Simulation summary

beta-Cu2P2O7, at p = 12 GPa by DFT (PBE) (remark: doubtful) → V/N 10.3 Å³/atom [lab value: Cu2P2O7 (C2/m) at ambient pressure: volume = 10.91 Å³/atom (diffraction)]
FeCoNi2 (R3m, No. 160) by MEAM (force field) → V/N 11.3 Å³/atom
Pt2Al3 (P-3m1, No. 164) by EAM (force field) → V/N 16.4 Å³/atom
ScLuO3 (R32, No. 155) by MACE-MPA-0 (machine-learned potential) → V/N 12.8 Å³/atom
InGaZnO4 (R3m) by PET-OMat-S+D3(BJ) (machine-learned potential) → V/N 12.0 Å³/atom
Hg6ZnSeTe6 (R3m, No. 160), [0001] axis strained uniaxially by +2% by PET-OMAD-S (machine-learned potential) → V/N 33.1 Å³/atom
cubic SrHfO3 (Pm-3m, No. 221), at p = 9 GPa by rSCAN → V/N 13.2 Å³/atom
Cu (Fm-3m, No. 225) by revPBE → V/N 12.2 Å³/atom [lab value: volume = 11.83 Å³/atom (diffraction)]
Ni3Pd (R-3m) by MACE-MPA-0 (machine-learned potential) → V/N 12.2 Å³/atom
kagome FeSn (P6/mmm, No. 191) by DFT (PBEsol) (remark: not the ground state) → V/N 17.1 Å³/atom [lab value: volume = 18.15 Å³/atom (diffraction)]
ordered Hf0.5Zr0.5N (P4/mmm, No. 123) by MS2 → V/N 11.7 Å³/atom
TaInB4 (Pmmm, No. 47) by MACE-MPA-0 (machine-learned potential) → V/N 10.2 Å³/atom
Pb2BiNbO6 (Amm2, No. 38) by DFT (r2SCAN) → V/N 17.0 Å³/atom
BaCaTi2O6 (P4/mmm, No. 123), [001] axis strained uniaxially by +2% by r2SCAN+SOC → V/N 12.2 Å³/atom
B2 W0.5Mo0.5 by DFT (r2SCAN) → V/N 15.7 Å³/atom
CSi3 (P3m1) by DFT (PBEsol) → V/N 14.6 Å³/atom
HfSiO4 (P-3m1, No. 164), at p = 2 GPa by DFT (PBE) → V/N 22.2 Å³/atom [lab value: HfSiO4 (I41/amd) at ambient pressure: volume = 10.73 Å³/atom (diffraction)]
ordered Mg0.25Zn0.75Te (Amm2, No. 38), biaxial ε∥ = -0.75%, (001) plane by PET-OMat-S (machine-learned potential) → V/N 30.6 Å³/atom
δ-Ni2Si, [100] axis strained uniaxially by +2% by DFT (PBEsol) → V/N 10.7 Å³/atom [lab value: unstrained Ni2Si (Pnma): volume = 10.87 Å³/atom (diffraction)]
Zn4GeSiO8 (I-4, No. 82) by MACE-MPA-0 (machine-learned potential) → V/N 12.2 Å³/atom
Cd2HgCl6 (Immm, No. 71) by DFT-LDA → V/N 23.7 Å³/atom
Mg3CdZn2O6 (P3m1, No. 156), [11-20] axis strained uniaxially by -1% by SevenNet-l3i5 (machine-learned potential) → V/N 13.0 Å³/atom
Al2Ga2PAs3 (Pm, No. 6) by PET-OMAD-S (machine-learned potential) → V/N 22.1 Å³/atom
Mg4SSe3 (R3m) by PET-OMat-S (machine-learned potential) → V/N 26.0 Å³/atom
CaCuOS (Cmcm, No. 63) by MACE-MPA-0 (machine-learned potential) (remark: doubtful: it relaxed to a cell whose proportions differ from the given one's by over 8%) → V/N 15.7 Å³/atom
InPGe (P6_3/mmc, No. 194) by r2SCAN+SOC (remark: doubtful: it relaxed to a cell whose proportions differ from the given one's by over 8%) → V/N 22.5 Å³/atom
Cd5ZnTe6 (R3, No. 146) by PET-MAD-S 1.6+D3(BJ) (machine-learned potential) → V/N 33.3 Å³/atom
InAlAsP (Pmm2, No. 25) by DFT (PBEsol) → V/N 24.0 Å³/atom
La2NiZnO6 (R-3, No. 148), [0001] axis strained uniaxially by +3% by DFT (PBEsol) → V/N 11.5 Å³/atom
RuSn2 (I4/mcm), at 15 GPa by DFT (r2SCAN) → V/N 17.9 Å³/atom [lab value: RuSn2 (I4/mcm) at ambient pressure: volume = 19.37 Å³/atom (diffraction)]
MnBi (P6_3/mmc, No. 194), biaxial ε∥ = +1.2%, (0001) plane by DFT (PBEsol) → V/N 21.9 Å³/atom [lab value: unstrained MnBi (P63/mmc): volume = 24.50 Å³/atom (diffraction)]
PdRu3Ge4 (Pm) by DFT (PBE) → V/N 15.6 Å³/atom